| Crystal | Space group | Case | Functional | Remark | Result | observed |
|---|---|---|---|---|---|---|
| phenacite-type trigermanium tetranitride | - | neutral Ge-site vacancy, 28-atom supercell | WC | - | total spin moment per cell 4 Bohr magnetons; largest atomic spin magnetic moment 0.914 Bohr magnetons | - |
| K2Au3 | Immm | (100) facet, 9.7 Å thick | DFT-PBEsol | doubtful | work function φ 2.93 eV | - |
| Bi4Sb3AsSe6Te6 | Pm | - | PBE+D3(BJ) | - | density 7.145 g/cm^3; ⟨dNN⟩ 2.939 Å; unit-cell parameter a 7.242 Å; unit-cell edge length b 4.177 Å; cell parameter along the c axis 19.48 Å; lattice angle β of the conventional cell 97.13 deg | - |
| Hg2SSe | P3m1 | - | DFT-PBEsol | doubtful | Voigt–Reuss–Hill shear modulus 14.04 GPa; aggregate Young's modulus Y (VRH) 38.81 GPa; C11 74.01 GPa; C12 48.90 GPa; C13 39.61 GPa; C33 87.93 GPa | - |
| MgSn3O4 | Pmm2 | 2D sheet, 2-layer-thick film | DFT (LDA) | - | cleavage energy Ecl 0.45 J m⁻² | - |
| BiSb3Se3Te3 | Cm | Zn substituting for Sb (site 1 of 3), sublattice concentration 1/9 | PBE+D3(BJ) | - | unit-cell parameter a 7.158 Å; unit-cell edge length b 4.172 Å; cell parameter along the c axis 19.37 Å; average of the 6 shortest interatomic distances from the doping site 2.862 Å; atomic volume change ΔΩ/Ω0 -1.823 % | - |
| pseudobrookite-type trititanium pentaoxide | - | (001) facet, 5.0 Å thick | DFT-r2SCAN | - | VBM depth below vacuum 4.88 eV | - |
| Sn2SSe3 | Cm | - | PET-OMat-S+D3(BJ) (machine-learned potential) | - | formation energy per atom -0.42 eV/atom | - |
| SnO2 | P3221 | (0001) surface, 8.3 Å film | DFT-r2SCAN | - | EA 5.38 eV | SnO2 (P42/mnm): electron affinity = 4.9 eV |
| GeSb2Se4 | R3m | sheet, 1 layer | rev-vdW-DF2 | - | formation energy per atom -0.20 eV/atom | - |
| chalcopyrite silver indium ditelluride | - | - | PET-OMat-S (machine-learned potential) | - | C44 17.84 GPa; Poisson's ratio (Hill) 0.344; aggregate compressional wave velocity VP 3.041 km/s; speed of sound (shear waves, polycrystal) 1.484 km/s; elastic-constant Debye temperature TD 151.6 K | longitudinal speed of sound = 3.159 km/s (diamond-like, ceramic, ultrasonic resonance interference), transverse speed of sound = 1.504 km/s (polycrystal, 295 K, ultrasonic pulse-echo), Debye temperature = 156 K (chalcopyrite, calorimetric, 0 K value, low-temperature specific heat) |
| 1T-chromium ditelluride | - | 2D sheet, 2-layer-thick film | RPBE | - | DOS near EF (about ±0.2 eV) 0.574 states/eV per atom; electron spin polarization in an energy window around EF 47.58 %; largest atomic spin magnetic moment 2.594 Bohr magnetons | - |